Computed values

cubic TiFeSi2 [Fm-3m] | OFR2 | calculated band gap Eg: 0.00 eV
trigonal W3Se2Te4 [P3m1], -1.6% uniaxial strain parallel to [1-100] | LDA | hole effective mass (harmonic mean over directions): 0.676 m₀
tetragonal CrRh2Ni9 [P4/mmm] | HSE06 | density of electronic states g(E) within roughly 0.4 eV on either side of the Fermi level: 0.409 states/eV per atom | spin polarisation near the Fermi level: -35.91 % | max. atomic spin moment ms: 3.327 μ_B
cubic Sc2Hg3Sb4 [P-43m], +1.2% uniaxial strain parallel to [110] | revTPSS | hole effective mass (harmonic mean over directions): 0.119 m₀
orthorhombic HfSi2O6 [C222], under an applied pressure of 10 GPa | mBJ (remark: doubtful) | hole effective mass (harmonic mean over directions): 2.034 m₀
TiVGe [P-62m] | PBEsol | net magnetic moment μ: 0.19 Bohr magnetons per atom
orthorhombic KVHFCl2 [Pmmm] | SevenNet-0 (machine-learned potential) (remark: without LO-TO splitting) | top zone-centre optical mode: 1846 1/cm
tetragonal MnAu5Sb [P4/mmm] | r2SCAN | longitudinal wave velocity of the polycrystalline aggregate: 3.153 km s⁻¹ | transverse acoustic velocity vT in polycrystalline form: 1.268 km s⁻¹ | θD from elastic constants: 158.9 K
tetragonal AgCd2AlTe4 [I-42m] | MS2 (remark: doubtful: it includes the strain energy of another functional's geometry) | formation energy per atom: -0.37 eV/atom
rhombohedral MgGeO3 [R3], (0001) in-plane biaxial strain of -3.6% | r2SCAN | ΔE vs. the undeformed cell: 37.85 meV/atom | avg. in-plane stress (+ = tension): -18.13 GPa
trigonal Pb2BO3Br [P321] | LAK | hole effective mass (harmonic mean over directions): 1.127 m₀
Li4HF3 [Pm-3m], -0.75% uniaxial strain along [111] | TPSSh | calculated band gap Eg: 8.37 eV
orthorhombic YPdMn [Pmma] | PET-OMat-S (machine-learned potential) (remark: not the ground state; doubtful: it relaxed to a cell whose proportions differ from the given one's by over 8%) | cell volume per atom: 20.2 Å3/atom
trigonal TiVCSi [P-3m1], uniaxially strained by -2.4% along [0001], zero transverse strain | PET-OMAD-S (machine-learned potential) | ΔE vs. the undeformed cell: 7.486 meV/atom | uniaxial stress (+ tensile, − compressive): -8.594 GPa
Co3Pd5 [P2/m] | vdW-DF2 (remark: not the ground state) | density of electronic states g(E) within roughly 0.4 eV on either side of the Fermi level: 1.543 states/eV per atom | max. atomic spin moment ms: 1.736 μ_B
monoclinic In5GaNAs5 [Cm] | PET-OMat-S (machine-learned potential) | bulk modulus B0: 53 GPa
monoclinic SiBr4 [C2/c], under an applied pressure of 8 GPa | revTPSS | CBM effective mass: 1.38 m₀
orthorhombic ZrNb3Si2 [Fmm2], (010) in-plane biaxial strain of +1% | r2SCAN | a: 5.206 Å | lattice parameter b: 8.907 Å | length of lattice vector c: 8.881 Å | crystallographic density Dx: 6.873 g/cc | average nearest-neighbor distance: 2.660 Å | minimum distance from Nb to its nearest neighbors: 2.675 Å
tetragonal Mg3BN3 [P4/mmm], (100) in-plane biaxial strain of +1.5% | PET-MAD-S 1.6 (machine-learned potential) (remark: without LO-TO splitting) | top zone-centre optical mode: 1730 1/cm
FeAl [Pm-3m], +3% shear strain between [001] and [110] | MN15-L | net magnetic moment μ: 1.10 Bohr magnetons per atom
tetragonal UCo2Ni2In [P-4m2] | v2-sregTM | density of electronic states g(E) within roughly 0.4 eV on either side of the Fermi level: 1.170 states/eV per atom
In2Ga2N3As [R3m] | r2SCAN | crystallographic density Dx: 6.276 g/cc | average nearest-neighbor distance: 2.064 Å | a: 3.556 Å | length of lattice vector c: 35.22 Å | ⟨dNN⟩ (N site, 4-fold coordination): 2.120 Å
tetragonal Ba2MnWO6 [I4/mmm] | PBEsol+DMFT (remark: not the ground state) | maximum long-time d-shell magnetic moment in the paramagnetic phase: 4.779 μ_B | maximum instantaneous local moment of a d shell: 4.802 μ_B
Sr7Bi3O2 [I4/mmm] | PBEsol | cell volume per atom: 29.4 Å3/atom
Sr3Y2MoO9 [P-3m1] | GW (G₀W₀@r²SCAN) | calculated Eg (direct): 3.703 eV
alpha-WO3 [P4/ncc], +2.4% uniaxial strain parallel to [100] | PBEsol | cell volume per atom: 14.0 Å3/atom [expt.: unstrained WO3 (P4/ncc): volume 13.74 Å³/atom (diffraction)]
C2N2O6Se2 [C2/c], on the lattice of C2N2O6S2 | r²SCAN+D3(BJ)-ATM | CBM effective mass: 0.85 m₀
rhombohedral Cu5NiSn2 [R3m] | PET-OMat-S (machine-learned potential) | lowest optical phonon frequency at Γ (imaginary shown as negative): 40.92 1/cm
tetragonal FeCu2Ga3 [P4/mmm] | HSE06 | density of electronic states g(E) within roughly 0.2 eV on either side of the Fermi level: 0.143 states/eV per atom | shear modulus (VRH average): 58.31 GPa | aggregate Young's modulus Y (VRH): 152.6 GPa | C11: 197.5 GPa | C12: 117.7 GPa | C13: 100.4 GPa
tetragonal Pb4HgTe5 [I4/mmm] | r2SCAN | calculated band gap Eg: 0.00 eV
monoclinic Fe3CoNi4 [C2/m] | MACE-MPA-0 (machine-learned potential) | lowest optical phonon frequency at Γ (imaginary shown as negative): 133.0 1/cm
trigonal ScAl3S4F4 [P3m1], constrained to the Al3GaS4F4 lattice | HSE06+D3 | C13: 23.27 GPa | C33: 26.91 GPa | C44: 6.83 GPa | Poisson's ratio νH in the Hill approximation: 0.334